Simulation summary

## SrLaMnO4 (I4mm)
r2SCAN results
remark: the magnetic order is undecided
largest atomic magnetic moment: 3.31 Bohr magnetons
saturation magnetization: 0.50 T
abs((N_↑ − N_↓)/(N_↑ + N_↓)) at EF: 100 %
min(E_non-FM) − EFM: 2 meV per magnetic atom
experimental value: SrLaMnO4 (alloy, I4/mmm): ordered moment 3.06 μB (for Mn, polarized neutron scattering)

## NaMn2O3 (Immm)
r2SCAN results
largest atomic magnetic moment: 3.65 Bohr magnetons
saturation magnetization: 0.00 T
abs((N_↑ − N_↓)/(N_↑ + N_↓)) at EF: 0.0 %
min(E_non-FM) − EFM: -73 meV per magnetic atom

## Rb3Cu3Co2S6 (C2)
r2SCAN results
largest atomic magnetic moment: 2.35 Bohr magnetons
saturation magnetization: 0.00 T
abs((N_↑ − N_↓)/(N_↑ + N_↓)) at EF: 0.0 %
min(E_non-FM) − EFM: -38 meV per magnetic atom

## NiFeSiO4 (Imma)
r2SCAN results
largest atomic magnetic moment: 3.45 Bohr magnetons
saturation magnetization: 1.04 T
abs((N_↑ − N_↓)/(N_↑ + N_↓)) at EF: 100 %
min(E_non-FM) − EFM: 5 meV per magnetic atom

## MnCl2 (P2/m)
r2SCAN+U results
largest atomic magnetic moment: 4.52 Bohr magnetons
saturation magnetization: 0.56 T
min(E_non-FM) − EFM: -14 meV per magnetic atom

## BaTiFeAs2 (P42/mmc)
r2SCAN results
largest atomic magnetic moment: 2.91 Bohr magnetons
saturation magnetization: 0.21 T
abs((N_↑ − N_↓)/(N_↑ + N_↓)) at EF: 99 %
min(E_non-FM) − EFM: 58 meV per magnetic atom

## PbAuF8 (C2/m)
PBE results
largest atomic magnetic moment: 0.37 Bohr magnetons
saturation magnetization: 0.00 T
min(E_non-FM) − EFM: -22 meV per magnetic atom

## CuMnF5 (P-1)
r2SCAN results
largest atomic magnetic moment: 3.19 Bohr magnetons
saturation magnetization: 0.40 T
min(E_non-FM) − EFM: -44 meV per magnetic atom